LDA predicts that tetragonal SrCo$_2$Ge$_2$ [I4/mmm] has a cell volume per atom of 16.4 Å^3/atom.

DD-r2SCANH with spin-orbit coupling gives Bi4Si3O12 [I-43d] an excess of the smallest direct bandgap over the fundamental bandgap at the DD-r2SCANH level of 0.07 eV.

r2SCAN gives hexagonal Y$_4$GaN$_3$ [P6$_3$/mmc] an average interband ε$_2$ from 800 to 2500 nm of 13.2, a volume-normalized absorption cross-section of a small spherical particle in water, averaged over λ = 700–1350 nm of 11.3 μm² per μm³ and a volume-normalized absorption cross-section of a small spherical particle in water, averaged over λ = 400–700 nm of 23.1 μm² per μm³.

r2SCAN predicts that the (001) surface of CaNbO3 [Pnma] has a WF of 2.81 eV.

r2SCAN predicts that tetragonal Ca$_3$ZnO [I4/mcm] has a cell volume per atom of 22.1 Å^3/atom.

r2SCAN predicts that tetragonal LaIr$_2$Zn$_4$ [P4$_2$/mnm] has a density ρ of 10.81 g cm⁻³, a formation energy ΔE$_{cp}$ relative to the most competing phases of 32 meV per atom, an E$_{coh}$ of 3.90 eV/atom and an electronic density of states at the Fermi level N(E$_F$) of 0.33 per eV per atom.

Measurements on Gd4Mo4O11 (Pbam) find a volume of 12.93 Å³/atom (293 K, diffraction). r2SCAN+U gives orthorhombic Gd$_4$Mo$_4$O$_{11}$ [Pbam] a cell volume per atom of 13.6 Å^3/atom.

r2SCAN+U gives triclinic SrV$_4$O$_{10}$ [P$\bar{1}$] a density ρ of 3.89 g cm⁻³ and a formation energy ΔE$_{cp}$ relative to the most competing phases of -8 meV per atom.

r2SCAN+rVV10 predicts that cubic Cu$_4$TiTe$_4$ [P$\bar{4}$3m] has a bulk modulus of 66 GPa.

QSGW gives rhombohedral MgHfO$_3$ (magnesium hafnate) [R3c] a smallest direct gap from quasiparticle self-consistent GW of 8.78 eV.

r2SCAN predicts that a (011)-oriented surface of orthorhombic Hf$_3$AlC [Cmcm] has a WF of 3.73 eV.

r2SCAN gives tetragonal Tm$_2$Cu$_2$Hg [P4/mbm] a density ρ of 11.28 g cm⁻³, a formation energy ΔE$_{cp}$ relative to the most competing phases of 14 meV per atom and an electronic density of states at the Fermi level N(E$_F$) of 0.74 per eV per atom.

r2SCAN+rVV10, from the optical spectrum predicts that AgSb3 [R-3m] has a free-carrier plasma energy of 7.86 eV.

r2SCAN+rVV10 gives triclinic LuMoO$_4$ [P$\bar{1}$] a cell volume per atom of 12.4 Å^3/atom.

r2SCAN gives TiNb2C [Cmmm] a second-largest principal plasma energy ħω_p as a fraction of the largest of 0.67, an integrated solar absorptance A$_{sol}$ of an optically flat surface of 41 %, a daylight transmittance at a film thickness of 200 nm of 0.00 %, a −ε$_1$/ε$_2$ at 555 nm of 0.00, a R(555 nm) of 51 % and a polarization-dependent reflectance difference (555 nm) of 6 points.

HSE06 gives rhombohedral Ca$_4$CdS$_5$ [R3m] a maximum directional lattice thermal conductivity κ$_{lat}$ at T = 300 K (BTE with HSE06 force constants) of 7.83 W/m-K.

HSE06 gives PrInO3 [Pnma] (remark: 4f levels left out) a calculated min. direct gap of 4.28 eV.

r2SCAN+rVV10 gives rhombohedral Nb$_2$CuAl$_3$ [R$\bar{3}$m] a second-largest principal plasma energy ħω_p as a fraction of the largest of 0.89, an integrated solar absorptance A$_{sol}$ of an optically flat surface of 44 %, a daylight transmittance at a film thickness of 10 nm of 20 %, a −ε$_1$/ε$_2$ at 633 nm of 0.00, a R(633 nm) of 54 % and a polarization-dependent reflectance difference (633 nm) of 5 points.

r2SCAN predicts that a (100)-oriented surface of melilite-type Er$_2$Be$_2$SiO$_7$ has a specific surface energy of 1.45 J/m2.

r2SCAN gives tetragonal MgHfN$_2$ [I4$_1$/amd] (temperature: 750) a κ$_L$,c(750 K) from DFT (r2SCAN) + phonon BTE of 4.97 W/m-K.

r2SCAN predicts that a (221)-oriented surface of monoclinic Cu$_3$PSe$_3$S [Cm] (remark: may be polar) has a specific surface energy of 0.36 J/m2.

Boltzmann equation in r2SCAN gives orthorhombic Cd$_4$OS$_3$ [Pmn2$_1$] a r2SCAN coherence fraction κ$_C$/(κ$_P$ + κ$_C$) at 300 K of 2.20 %, a κ$_L$ anisotropy (max/min) at 300 K from the r²SCAN phonon BTE of 1.23, a lowest directional κ$_L$ at 300 K (r2SCAN, phonon BTE) of 4.81 W/m-K, an average frequency-normalised phonon broadening at 300 K at the r2SCAN level of 1.1 % and a r2SCAN BTE lattice thermal conductivity at 300 K, averaged over x, y and z of 5.32 W/m-K.

r2SCAN gives a (101)-oriented surface of tetragonal ScMn$_4$Ga$_4$Al$_4$ [I4/mmm] a specific surface energy of 1.43 J/m2.

r2SCAN+U gives orthorhombic SmCrO$_3$ (samarium orthochromite) [Pnma] (remark: 4f moments left out) a net magnetic moment μ of 0.00 μ_B/atom.

HSE06 predicts that β-moly disilicide has a calculated min. direct gap of 1.11 eV.

r2SCAN with the gap of HSE06, with independent particles predicts that zircon-type NbBO$_4$ has a maximum refractive index over all polarization directions at a wavelength of 450 nm of 2.39.

r2SCAN, Reuss's bound at 300 K predicts that Heusler Co2ZrSn [Fm-3m] has a Reuss bulk modulus K$_R$ at 300 K (r2SCAN) of 154.0 GPa.

full matrix elements in PBEsol, on HSE06's bands gives monoclinic InAl$_3$N$_4$ [Cm] a mobility of electrons from a full-matrix-element calculation of 770 cm2/V·s.

r2SCAN+rVV10 predicts that cadmium germanium diphosphide chalcopyrite has a lattice thermal conductivity along the most conductive direction at 300 K (BTE, r2SCAN) of 14.13 W/m-K.

Ziman's formula (on r2SCAN's electron-phonon coupling, with PBEsol's spin-orbit correction) predicts that tetragonal ThAgSn$_2$ [I4/mmm] has a temperature coefficient of the phonon-limited resistivity at 300 K (r2SCAN, with any spin-orbit correction) of 0.343 % per K.

r2SCAN gives a (131)-oriented surface of orthorhombic CrZn$_5$ [Cmmm] a specific surface energy of 0.93 J/m2.

r2SCAN gives a (201)-oriented surface of tetragonal NaLi$_2$Ag$_2$ [P4/mmm] a WF of 2.89 eV.